## ordered Ga0.5Al0.5P [P3m1], at a pressure of 6 GPa
r2SCAN results
remark: without LO-TO splitting
ω_max(Γ): 485 cm⁻¹

## rutile magnesium fluoride, (001) in-plane biaxial strain of -0.5%
PBEsol results
remark: without LO-TO splitting
ω_max(Γ): 514 cm⁻¹
experiment: unstrained MgF2 (rutile, P42/mnm): highest zone-centre phonon 511.2 cm⁻¹ (single crystal, 300 K, Raman spectroscopy)

## silicon carbide [P-6m2], (0001) in-plane biaxial strain of +1.2%
r2SCAN+rVV10 results
remark: without LO-TO splitting
ω_max(Γ): 979 cm⁻¹
experiment: unstrained SiC (3C (zinc blende), F-43m): highest zone-centre phonon 797.5 cm⁻¹ (292 K, FTIR reflectance)

## α-lead dioxide [Pbcn], (100) in-plane biaxial strain of +2%
PET-OMAD-S+D3(BJ) (machine-learned potential) results
remark: without LO-TO splitting
ω_max(Γ): 593 cm⁻¹
experiment: unstrained PbO2 (P42/mnm): highest zone-centre phonon 653 cm⁻¹ (Raman)

## HfNbCN [P4/mmm]
MACE-MPA-0 (machine-learned potential) results
remark: without LO-TO splitting
ω_max(Γ): 494 cm⁻¹

## YAlO3 [R32]
r2SCAN results
remark: without LO-TO splitting
ω_max(Γ): 716 cm⁻¹

## ordered Sn0.25Ge0.5Si0.25O2 [Cmm2]
PBE results
remark: without LO-TO splitting
ω_max(Γ): 805 cm⁻¹

## ordered Sn0.25Si0.25Ge0.5 [P-4m2], -3% uniaxial deformation along [100], cell otherwise fixed
GFN1-xTB (tight binding) results
remark: without LO-TO splitting
ω_max(Γ): 365 cm⁻¹

## TiAl [P4/nmm]
PBEsol results
remark: without LO-TO splitting
ω_max(Γ): 281 cm⁻¹

## wurtzite aluminum antimonide [P6_3mc], (0001) in-plane biaxial strain of -0.75%
PBEsol results
remark: without LO-TO splitting
ω_max(Γ): 322 cm⁻¹
experiment: unstrained AlSb (F-43m): highest zone-centre phonon 319 cm⁻¹ (infrared reststrahlen reflectivity)

## Cd4Mg2S3Se3 [P-3m1]
MACE-MPA-0 (machine-learned potential) results
remark: without LO-TO splitting
ω_max(Γ): 333 cm⁻¹

## Cu2PbGeS4 [I-4], (001) in-plane biaxial strain of +1.2%
PBEsol results
remark: without LO-TO splitting
ω_max(Γ): 340 cm⁻¹